{"formula": "L12 Fe₃Pt", "sg": "Pm-3m", "case": "+1% equibiaxial strain in (111), other strain components zero", "xc": "OFR2", "average DOS within approximately ±0.2 eV of the Fermi level [states/eV per atom]": 1.059, "mean Fermi velocity ⟨vF⟩ [10⁵ m/s]": 3.068, "spin polarization ratio near the Fermi energy [%]": -68.58, "maximum local spin moment [μB]": 2.804, "strain energy per atom [meV atom⁻¹]": 2.083, "average of the two in-plane principal stresses (tension taken as positive) [GPa]": 3.461, "experiment": "unstrained Fe3Pt (Pm-3m): ordered moment 2.7 μB (for Fe)"}